Simulation summary

Calculations on BiSc8Te7 (bismuth scandium telluride) [P-6m2] (spin polarization neglected) with r²SCAN+rVV10 yield a V/N of 25.7 Å³/atom.
With HSE, we obtain for Ti3Sn2O8 (titanium tin oxide) [R32] a calculated bandgap of 2.43 eV.
When AuSn4 (Aea2) is measured, the volume is 24.84 Å³/atom (diffraction). With r²SCAN, we obtain for eta-AuSn4 [Ccce] a V/N of 25.5 Å³/atom.
Calculations on K3LiSi4 (potassium lithium silicide) [Pnma] with HSE yield a calculated bandgap of 2.00 eV.
With r²SCAN, we obtain for a (100)-oriented surface of zircon-type lutetium orthovanadate a surface formation energy of 0.68 J m⁻².
With r²SCAN, we obtain for Ti3Ge (titanium germanide) [I4/mmm] a compression modulus of 120 GPa.
With r²SCAN+U+rVV10, we obtain for cupric nitrate [P21/c] a G-modulus of 15 GPa and a modulus of elasticity of 39 GPa.
With G0W0 with spin-orbit coupling, we obtain for FGaO [Pmmn] a calculated bandgap of 5.80 eV.
Calculations on Rb2Mg2W3O12 (rubidium magnesium tungsten oxide) [P213] with HSE yield a calculated bandgap of 6.05 eV.
Calculations on a (201)-oriented surface of PtIn intermetallic [P213] with r²SCAN yield a work function of 4.43 eV.
Calculations on a (0001)-oriented surface of Y3Sc2Sn3 intermetallic [P63/mcm] with r²SCAN (remark: on (0001), C next to Sc, H to Sc and Y) yield a r2SCAN dissociative adsorption energy of CH4 (adjacent fragments) of -0.58 eV.
With r²SCAN, we obtain for Ba4F2Nb10O17Sc2 [I4/mmm] an E_f of -2.86 eV/atom.
Calculations on GePbSn2Te4 [R3m] with the study of doping limits (r²SCAN+rVV10, against HSE06's band edges) yield a p-type pinning energy relative to the VBM of -0.27 eV and an E_C − E_F at the n-type doping limit of 0.62 eV.
Calculations on BeSb2 (beryllium antimonide) [C2/c] with r²SCAN+rVV10 yield a compression modulus of 57 GPa.
With the study of doping limits (r²SCAN, against HSE06's band edges), we obtain for Cs2S2TeTi [Cmcm] a p-type pinning energy relative to the VBM of 0.40 eV and an E_C − E_F at the n-type doping limit of -0.77 eV.
Calculations on Zn4Mn3Fe4O16 (zinc manganese iron oxide) [Cm] with r²SCAN+U yield a V/N of 10.6 Å³/atom.
With r²SCAN, we obtain for K2B3C13 [P6/mmm] a V/N of 13.4 Å³/atom.
With r²SCAN+rVV10, we obtain for a (110)-oriented surface of Ba2CuO3 (barium copper oxide) [Immm] a surface formation energy of 0.72 J m⁻².
Calculations on Zn4Ta2O9 [Pbcn] with r²SCAN yield a net magnetic moment μ of 0.00 Bohr magnetons per atom.
Calculations on LaLuSiO5 [P21/c] with r²SCAN yield a compression modulus of 107 GPa.
With HSE, we obtain for ScPb2 [P6222] a density ρ of 9.77 g/cm³ and an energy relative to competing phases of 116 meV atom⁻¹.
With GGA-PBEsol, we obtain for Ag8Cl48CuRb15Tb8 [Fmm2] a density ρ of 3.69 g/cm³ and an energy relative to competing phases of 35 meV atom⁻¹.
Calculations on Y3Ru intermetallic [Pnma] with r²SCAN yield a net magnetic moment μ of 0.00 Bohr magnetons per atom.
With HSE, we obtain for ZrTa3N6 (zirconium tantalum nitride) [P21/m] a calculated bandgap of 0.00 eV.
With GGA-PBEsol, we obtain for the (001) surface of L10 PtZn [P4/mmm] a work function of 4.19 eV.
With r²SCAN+rVV10, we obtain for Fe2Ru8Si3Sn2Ti5 [I4/mmm] a net magnetic moment μ of 0.00 Bohr magnetons per atom.
With r²SCAN+rVV10, we obtain for Cs2Ba [P63/mmc] a density ρ of 2.53 g/cm³, an energy relative to competing phases of 78 meV atom⁻¹, a cohesive energy of 1.18 eV/atom and a total density of states (TDOS) at E_F of 0.79 per eV per atom.
Calculations on a (10-2)-oriented surface of P6Pt2Si [P21/c] with r²SCAN (remark: may be polar) yield a surface formation energy of 1.22 J m⁻².
Calculations on a (13-1)-oriented surface of Cu3Cr2IrO6 (copper chromium iridium oxide) [C2/m] (on: cation) with r²SCAN yield a CO adsorption energy at a metal or metalloid cation site of -2.99 eV, a H2O adsorption energy at a metal or metalloid cation site of -1.29 eV and a relative energy of adsorption ΔE_ad(CO) − ΔE_ad(H2O) at a surface metal or metalloid ion of -1.70 eV.
With r²SCAN, we obtain for a (101)-oriented surface of ZrZnGe (zirconium zinc germanide) [Pnma] a surface formation energy of 1.30 J m⁻².
Calculations on zinc(II) selenide [P-3m1] with r²SCAN+rVV10 yield a net magnetic moment μ of 0.00 Bohr magnetons per atom.
Calculations on Ca46Sc3Al17 intermetallic [P1] with r²SCAN yield a net magnetic moment μ of 0.00 Bohr magnetons per atom.